We ran r²SCAN on Br2 Cl3 Cs2 I1 Th1 (Fmm2, #42) and found that its density is 4.086 g/cc, its average nearest-neighbor distance is 3.036 Å, its a-axis lattice constant is 11.09 Å, its b is 11.46 Å, its c-axis length is 11.40 Å and its mean nearest-neighbour distance of Br is 2.851 Å.

When wurtzite BeO (P63mc) is calculated with MACE-MPA-0 (machine-learned potential), the ΔE relative to the ZB phase is 11.08 meV atom⁻¹.

When Hf$_{2}$Pb$_{2}$CGe$_{3}$ (Pmm2) is calculated with r²SCAN, the mean atomic volume is 26.0 Å^3/atom.

When In2Te (R-3m) (at 4 GPa) is calculated with r2SCAN+SOC, the N(E) within ~0.2 eV of E$_{F}$ is 0.315 states/eV per atom.

We ran LDA on InBi (P42/mnm) and found that its mean atomic volume is 38.3 Å^3/atom. When InBi (P4/nmm) is measured, the volume is 29.88 Å³/atom (diffraction).

When SnHgS$_{2}$ (P3m1) is calculated with r2SCAN+SOC (remark: doubtful: it relaxed to a cell whose proportions differ from the given one's by over 8%), the hole conductivity effective mass (directional harmonic mean) is 0.563 m_e.

When TaNbAs$_{4}$ (Cm) (-3% uniaxial strain along [001]) is calculated with MACE-MPA-0 (machine-learned potential), the total energy per atom referenced to zero strain is 9.350 meV atom⁻¹ and the uniaxial stress σ (positive in tension) is -5.424 GPa.

When Mn$_{6}$N (P$\bar{3}$1m) (+1.6% biaxial strain in the (0001) plane) is calculated with TM, the theoretical band gap is 0.00 eV.

When potassium ozonide (P2$_{1}$) is calculated with r2SCAN+rVV10, the mean atomic volume is 14.3 Å^3/atom. Experimentally, KO3 (I4/mcm) has a volume of 16.35 Å³/atom (diffraction).

When V$_{3}$PtN (Pmmm) is calculated with MACE-MPA-0 (machine-learned potential), the mean atomic volume is 12.2 Å^3/atom.

We ran PBEsol on BaYPd$_{2}$P$_{2}$ (P$\bar{3}$m1) and found that its lowest zone-center optical phonon frequency (negative if imaginary) is 74.08 cm^-1, its ab-plane electron-phonon resistivity at 300 K is 14.50 μΩ·cm, its phonon-induced electrical resistivity in the c direction at 300 K is 769.7 μΩ·cm, its λ$_{ep}$ is 0.262 and its electronic mean free path ℓ at 300 K is 12.44 nm.

When TlBiCl$_{6}$ (P312) is calculated with r2SCAN+D3(BJ), the hole conductivity effective mass (directional harmonic mean) is 1.677 m_e.

When TaZrCrRu (P4mm) is calculated with PBEsol (remark: without LO-TO splitting), the highest-frequency Γ mode without LO–TO splitting is 265 cm^-1.

When HfTiGa2Sb2 (Imma) is calculated with PBEsol, the polycrystalline longitudinal elastic wave velocity v$_{l}$ is 4.383 km/s, the v$_{t}$ (polycrystal) is 2.391 km/s and the Debye temperature from elastic wave velocities is 293.8 K.

When MgZnO$_{2}$ (I4$_{1}$/amd) (-2.4% uniaxial strain along [001]) is calculated with WC, the total energy per atom referenced to zero strain is 3.664 meV atom⁻¹ and the uniaxial stress σ (positive in tension) is -5.442 GPa.

We ran PBE0 on RaTiO$_{3}$ (Pm$\bar{3}$m) and found that its theoretical band gap is 3.76 eV.

When Fe$_{5}$Co (Cmmm) (on the lattice of Fe5Ir) is calculated with PBEsol+DMFT, the largest long-lived d-shell local moment in the paramagnetic state is 2.228 μ_B and the maximum instantaneous local moment of a d shell is 2.590 μ_B.

We ran PBE0+SOC on CsCuSe (Cmcm) (+2.4% uniaxial strain along [100], other dimensions held) and found that its theoretical E$_{g}$ (direct) is 3.366 eV, its total energy per atom referenced to zero strain is 1.292 meV atom⁻¹ and its uniaxial stress σ (positive in tension) is 0.450 GPa.

When CuInSe2 (I-42m) is calculated with r2SCAN+D4, the average high-frequency dielectric constant is 6.856 and the zero-frequency electronic refractive index (directional average) is 2.619. Experiment gives CuInSe2 (I-42d) an electronic permittivity of 8.1. Experiment gives CuInSe2 (chalcopyrite, I-42d) a refractive index of 2.9.

We ran rigid-ion Morse (force field) on Ba$_{4}$Zr$_{3}$O$_{10}$ (I4/mmm) and found that its lowest zone-center optical phonon frequency (negative if imaginary) is 50.62 cm^-1.

When NiAs-type aluminium arsenide (P6$_{3}$/mmc) (+2% uniaxial strain along [0001], other dimensions held) is calculated with GFN1-xTB (tight binding) (remark: doubtful: it relaxed to a cell whose proportions differ from the given one's by over 8%; without LO-TO splitting), the highest-frequency Γ mode without LO–TO splitting is 270 cm^-1. In the lab, unstrained AlAs (zinc blende, F-43m) shows a highest zone-centre phonon of 363 cm⁻¹ (Raman).

When Ti$_{2}$RhPtAl$_{2}$ (P$\bar{6}$m2) is calculated with PET-OMat-S (machine-learned potential), the lowest zone-center optical phonon frequency (negative if imaginary) is 60.84 cm^-1.

When Mg$_{2}$CdZn$_{3}$Te$_{6}$ (P3m1) is calculated with PBEsol+D3, the hole conductivity effective mass (directional harmonic mean) is 0.291 m_e.

When TiSnPtSe$_{6}$ (P3m1) (+2.4% biaxial strain in the (0001) plane) is calculated with optB88-vdW, the mean atomic volume is 24.1 Å^3/atom.